{"compound": "hexagonal Mg-Cd-Cu-Al compound MgCdCu3Al", "space_group": "P63mc, no. 186", "method": "PBEsol+D3", "electronic DOS in a window of about ±0.4 eV centered on the Fermi energy [states/eV per atom]": 0.203}
{"compound": "tetragonal Ag1 O4 P1 Zn1", "space_group": "I-4, no. 82", "method": "DFT-HSE06", "calculated electronic band gap [eV]": 3.53}
{"compound": "orthorhombic ruthenium niobium chromium nitride (RuNb3CrN5)", "space_group": "Imm2, no. 44", "method": "WC", "electronic DOS in a window of about ±0.2 eV centered on the Fermi energy [states/eV per atom]": 0.451, "spin polarization near the Fermi level [%]": 17.33, "largest local magnetic moment (spin contribution) [μ_B]": 2.745}
{"compound": "Hf2Ni4ZnGa", "space_group": "P-3m1", "system": "+0.8% uniaxial strain along [1-100]", "method": "DFT-r2SCAN", "electronic DOS in a window of about ±0.2 eV centered on the Fermi energy [states/eV per atom]": 0.613, "strain energy E_s [meV per atom]": 0.447, "tension-positive uniaxial stress [GPa]": 1.322}
{"compound": "orthorhombic tin gallium fluoride (SnGaF5)", "space_group": "Immm, no. 71", "method": "SevenNet-l3i5 (machine-learned potential)", "formation energy [eV/atom]": -2.49}
{"compound": "orthorhombic Ni-In compound Ni2In", "space_group": "Cmcm, no. 63", "system": "-1.5% uniaxial strain along [100]", "method": "DFT-PBEsol", "electronic DOS in a window of about ±0.2 eV centered on the Fermi energy [states/eV per atom]": 0.713, "strain energy E_s [meV per atom]": 0.564, "tension-positive uniaxial stress [GPa]": -0.793}
{"compound": "trigonal strontium mercury phosphide (SrHg2P2)", "space_group": "P-3m1, no. 164", "method": "DFT-r2SCAN", "electronic DOS in a window of about ±0.2 eV centered on the Fermi energy [states/eV per atom]": 0.041}
{"compound": "tetragonal As1 Ga2 In3 Sb4", "space_group": "I-4m2, no. 119", "method": "PET-OMat-S (machine-learned potential)", "B_0 [GPa]": 41}
{"compound": "rhombohedral potassium indium oxide (KInO2)", "space_group": "R-3m, no. 166", "method": "HSE06+BSE", "binding energy of the lowest zero-momentum exciton [eV]": 0.539, "n at 589 nm including e–h interaction": 2.050}
{"compound": "orthorhombic uranium oxide (U3O8)", "space_group": "Cmcm, no. 63", "lab value": "U3O8 (Amm2): formation enthalpy = -854.4 kcal/mol (298 K, combustion calorimetry)", "method": "BEEF-vdW", "remark": "doubtful: it includes the strain energy of another functional's geometry", "formation energy [eV/atom]": -3.25}
{"compound": "orthorhombic barium strontium titanium oxide (BaSrTi2O6)", "space_group": "Imm2, no. 44", "lab value": "BaSrTi2O6 (alloy, Pm-3m): smallest direct gap = 3.96 eV (film, optical transmittance)", "method": "DFT-HSE06", "calculated min. direct gap [eV]": 3.445}
{"compound": "tetragonal barium lead telluride (BaPbTe2)", "space_group": "P4/mmm, no. 123", "method": "DFT-PBEsol", "remark": "without LO-TO splitting", "highest optical phonon frequency at Γ [cm-1]": 129}
{"compound": "trigonal hafnium vanadium tin sulfide (HfVSnS6)", "space_group": "P3m1, no. 156", "system": "spins ferromagnetic", "method": "rev-vdW-DF2", "largest local magnetic moment (spin contribution) [μ_B]": 1.124}
{"compound": "orthorhombic Fe-Ga-In compound FeGaIn", "space_group": "Pmmm, no. 47", "system": "spins alternating (010) planes", "method": "DFT-r2SCAN", "remark": "doubtful: it includes the strain energy of another functional's geometry", "total energy with respect to the ferromagnetically initialised solution [meV per Fe atom]": -62.35}
{"compound": "rhombohedral scandium iron vanadium oxide (Sc2FeVO6)", "space_group": "R3, no. 146", "system": "-1.6% biaxial strain in the (0001) plane", "method": "DFT-PBEsol", "remark": "doubtful", "volume [Å3/atom]": 10.4}
{"compound": "triclinic C16H4Br4N4", "space_group": "P-1, no. 2", "method": "r2SCAN+D3(BJ)-ATM", "remark": "doubtful", "orientationally averaged effective hole mass (harmonic average) [m_0]": 1.031}
{"compound": "monoclinic C4H6", "space_group": "C2/m, no. 12", "method": "DD-PBE0", "calculated electronic band gap [eV]": 7.96}
{"compound": "tetragonal Ta-Ru-Zn compound Ta8Ru3Zn", "space_group": "P4/mmm, no. 123", "system": "at 8 GPa", "method": "DFT-HSE06", "electronic DOS in a window of about ±0.4 eV centered on the Fermi energy [states/eV per atom]": 0.541}
{"compound": "tetragonal Br4 Cs2 I2 S1", "space_group": "I4/mmm, no. 139", "method": "DFT-PBEsol", "B_0 [GPa]": 12}
{"compound": "orthorhombic Nb-V compound Nb3V", "space_group": "Cmcm, no. 63", "system": "-1% uniaxial strain along [001]", "method": "SevenNet-0 (machine-learned potential)", "volume [Å3/atom]": 17.3}
{"compound": "orthorhombic Ba-Sr-Sc compound BaSr4Sc", "space_group": "Amm2, no. 38", "method": "PET-OMat-S (machine-learned potential)", "min. optical phonon freq. at Γ (imag. as negative) [cm-1]": 41.81}
{"compound": "rhombohedral Hf-Mn-Fe-Co compound Hf4Mn2Fe3Co3", "space_group": "R-3m, no. 166", "method": "MACE-MPA-0 (machine-learned potential)", "Voigt–Reuss–Hill shear modulus [GPa]": 66.94, "Young's modulus (Voigt–Reuss–Hill average) [GPa]": 177.5, "relative energy vs. P-1 ordering [meV per atom]": -12.63, "Poisson's ratio ν_H in the Hill approximation": 0.326, "polycrystalline P-wave velocity [km/s]": 4.763, "isotropic aggregate V_S [km/s]": 2.422}
{"compound": "monoclinic Pt-Cu compound Pt5Cu7", "space_group": "Cm, no. 8", "method": "SevenNet-0 (machine-learned potential)", "B_0 [GPa]": 178}
{"compound": "hexagonal Au-Zn compound AuZn5", "space_group": "P-62m, no. 189", "method": "DFT-PBEsol", "volume [Å3/atom]": 14.3}